DFT results

Experimentally, MgO (Fm-3m) at ambient pressure has a volume of 9.35 Å³/atom (300 K, diffraction). Calculations on rock-salt MgO (at 1.5 GPa) with LAK yield a volume of 9 Å³ per atom.
In the lab, OZn (P63mc) at ambient pressure shows a shear modulus of 44.3 GPa, a Young's modulus of 123 GPa, a C11 of 209.7 GPa (single crystal, 300 K), a C12 of 121.1 GPa (single crystal) and a C13 of 104.6 GPa (single crystal). With DFT (PBEsol), we obtain for B4 OZn (at 4 GPa) a shear modulus (Hill average) of 36.02 GPa, a Young's modulus (Hill average) of 100.7 GPa, an elastic constant C11 of 215.4 GPa, an elastic constant C12 of 146.5 GPa and an elastic constant C13 of 132.3 GPa.
In the lab, SZn (cubic, F-43m) at ambient pressure shows an electron mass of 0.34 m_e. With r2SCAN meta-GGA, we obtain for zinc-blende SZn (space group F-43m, #216) (at 4.5 GPa) a mean electron mass of 0.20 electron masses.
Calculations on Cd4Se3Te (space group P-43m, #215) with bond-order (force field) yield an energy of mixing from CdTe and CdSe in the F-43m structure of 4.681 meV/atom.
Calculations on AlB2N2P (space group P3m1) (-2% biaxial strain in the (0001) plane) with r2SCAN meta-GGA yield a strain normal to the (0001) plane of 0.628 %.
Experiment gives BaSe (Fm-3m) a volume of 35.94 Å³/atom (diffraction). With DFT (PBEsol), we obtain for B1 BaSe a volume of 35 Å³ per atom.
As measured, unstrained InP (zincblende, F-43m) has a band gap of 1.42 eV. Calculations on cubic InP (space group F-43m, #216) (+1.5% biaxial strain in the (111) plane) with PBEsol+D3(BJ) yield a computed band gap of 0.5 eV.
Calculations on α-Mg (+3% biaxial strain in the (0001) plane, other dimensions held) with DFT (PBE) (remark: doubtful) yield an energy relative to the unstrained cell of 10.75 meV/atom.
As measured, AlMo3 (Pm-3n) at ambient pressure has a resistivity of 45.9 μΩ cm (293 K). Calculations on A15 AlMo3 (space group Pm-3n, #223) (at 3 GPa) with DFT (PBEsol) yield a resistivity at 300 K of 18 μΩ cm.
Calculations on AgPt (space group P-3m1) (on the lattice of AgAl) with DFT (PBEsol) (remark: doubtful) yield a mean Fermi velocity of 3.733 10⁵ m/s.
When unstrained In (I4/mmm) is measured, the volume is 26.02 Å³/atom (diffraction). With DFT (PBEsol), we obtain for face-centered tetragonal In (+0.5% biaxial strain in the (001) plane) a volume of 26 Å³ per atom.
Calculations on TaW2 (space group I4/mmm, #139) with PET-OMAD-S (machine-learned potential) yield a bulk modulus of 251 GPa.
With MACE-MPA-0 (machine-learned potential), we obtain for ClO3Rb (space group R3m, #160) (remark: doubtful: it relaxed to a cell whose proportions differ from the given one's by over 8%) a shear modulus (Hill average) of 10.53 GPa, a Young's modulus (Hill average) of 26.78 GPa, an elastic constant C11 of 43.71 GPa, an elastic constant C12 of 15.16 GPa, an elastic constant C13 of 14.60 GPa and an elastic constant C33 of 18.27 GPa.
In the lab, CSi (2H, P63mc) at ambient pressure shows a band gap of 3.2 eV. Calculations on 2H-CSi (at 3 GPa) with DFT (PBE) yield a computed band gap of 2.3 eV.
Calculations on MoPt (space group Pmma, #51) with PET-OMAD-S (machine-learned potential) (remark: without LO-TO splitting) yield a top optical phonon of 221 cm⁻¹.
Calculations on Au2InSb (space group P-6m2, #187) with DFT (PBEsol) yield a lowest optical phonon at the zone centre (negative if imaginary) of 56.72 cm⁻¹, a resistivity from phonons at 300 K (in the basal plane) of 12.65 μΩ cm, a resistivity from phonons at 300 K (along c) of 19.01 μΩ cm, an electron-phonon coupling constant λ of 0.482 and an electrons' mean free path at 300 K of 9.419 nm.
Measurements on CuInTe2 (I-42d) find a = 6.167 Å (chalcopyrite) and a density of 6.1 g/cm³ (chalcopyrite). Calculations on CuInTe2 (space group I-42d, #122) with DFT (PBEsol) yield a lattice constant a of 6.182 Å, a lattice constant c of 12.39 Å, a density of 6.079 g/cm³, a mean distance to the nearest neighbour of 2.620 Å, a shortest distance from Cu to its first shell of neighbours of 2.555 Å and a longest distance from Cu to its first shell of neighbours of 2.555 Å.
Calculations on CuO3Sr2 (space group Immm, #71) with DFT (PBEsol) yield a density of states within about 0.2 eV of the Fermi level of 0.117 states/eV per atom, a shear modulus (Hill average) of 60.06 GPa, a Young's modulus (Hill average) of 151.9 GPa, a Poisson's ratio (Hill average) of 0.265, a longitudinal speed of sound in a polycrystal of 5.812 km/s and a transverse speed of sound in a polycrystal of 3.287 km/s.
With LDA (VWN), we obtain for AuNi2Si (space group Fm-3m) a density of states within about 0.2 eV of the Fermi level of 0.514 states/eV per atom and a mean Fermi velocity of 6.505 10⁵ m/s.
With r2SCAN meta-GGA, we obtain for AgIrRuTi (space group P3m1, #156) a lowest optical phonon at the zone centre (negative if imaginary) of -83.12 cm⁻¹.
With DFT (PBEsol), we obtain for Cd2SSe (space group P-4m2, #115) (-1.6% biaxial strain in the (001) plane) a computed band gap of 0.6 eV.
As measured, NZr (Fm-3m) has a volume of 11.99 Å³/atom (diffraction). With PET-OMAD-S (machine-learned potential), we obtain for rock-salt NZr a volume of 12 Å³ per atom.
Experimentally, CrSi2 (P6422) has a highest zone-centre phonon of 456 cm⁻¹ (the highest Raman-active mode, at 295 K, by Raman spectroscopy, on a single crystal). With PET-OMAD-S (machine-learned potential), we obtain for CrSi2 (space group P6422) (remark: without LO-TO splitting) a top optical phonon of 468 cm⁻¹.
Calculations on GaN2Sc (space group R-3m, #166) (at 8 GPa) with DFT (PBEsol) yield a hole mass (harmonic mean over directions) of 0.649 m_e.